DFT results

GaAgSc (P-6m2)
functional: optB88-vdW
volume: 18.5 Å³/atom

Ti2AgAl3 (Cmmm), +1.5% biaxial strain in the (010) plane
functional: HSE12
volume: 16.3 Å³/atom

ZnAuPdZr (F-43m)
functional: DFT-PBEsol
volume: 16.7 Å³/atom

Pb3ZrHf2 (Cmmm)
functional: HISS
volume: 23.4 Å³/atom

Ga2AlP2Bi (I-4m2)
functional: DFT (r2SCAN)
volume: 23.7 Å³/atom

ordered In0.75Ga0.25Te0.5Se0.25S0.25 (Cm)
functional: rVV10
volume: 32.4 Å³/atom

CuCdInS3 (Cm)
functional: DFT (r2SCAN)
volume: 22.5 Å³/atom

In3CuSb2S2 (P-4m2)
functional: hybrid DFT (HSE06)
volume: 27.8 Å³/atom

ordered Mg0.6Zn0.4O (I4/mmm)
functional: PET-MAD-S 1.6+D3(BJ) (machine-learned potential)
volume: 9.3 Å³/atom

ordered GeSe0.5Te0.5 (R3m), ε_[1-100] = -1.5%, uniaxial
functional: rVV10
volume: 28.2 Å³/atom

GeSi2 (Imm2)
functional: PET-MAD-S 1.6 (machine-learned potential)
volume: 21.0 Å³/atom

ScCaB4 (P6/mmm)
functional: revTPSS
volume: 11.0 Å³/atom

ordered Hf0.5Zr0.5SSe (Cm), ε_[010] = +2%, uniaxial
functional: r2SCAN+D3(BJ)
volume: 24.2 Å³/atom

tetragonal TiPbO3 (P4mm)
functional: DFT-PBEsol
volume: 12.7 Å³/atom
experiment: volume = 12.66 Å³/atom (90 K, diffraction)

BiSBr (P3m1)
functional: r2SCAN+D3(BJ)
volume: 29.9 Å³/atom
experiment: BiSBr (Pnma): volume = 26.00 Å³/atom (diffraction)

GaAsSSe3 (P1)
functional: PBE0
volume: 27.5 Å³/atom

TaCa2O4 (I4/mmm), P = 2 GPa
functional: DFT (LDA)
volume: 12.8 Å³/atom

Sb4Se3 (R-3m)
functional: HSE06+D3(BJ)
volume: 26.4 Å³/atom

double perovskite TaAlSr2O6 (Fm-3m), P = 8 GPa
functional: vdW-DF-C09
volume: 11.4 Å³/atom

ScSi2 (P6/mmm)
functional: MACE-MPA-0 (machine-learned potential)
volume: 16.9 Å³/atom
experiment: volume = 15.02 Å³/atom (diffraction)

AlRuGa (Cmcm)
functional: HSEsol
volume: 13.5 Å³/atom

AgNO3 (R-3c)
functional: MACE-MPA-0 (machine-learned potential)
volume: 14.4 Å³/atom
experiment: AgNO3 (Pbca): volume = 12.97 Å³/atom (diffraction)

RuAsSe (P21/c)
functional: DFT-PBEsol
volume: 17.3 Å³/atom

Zn2Pd3Mo (P4/mmm)
functional: DFT-PBEsol
volume: 14.0 Å³/atom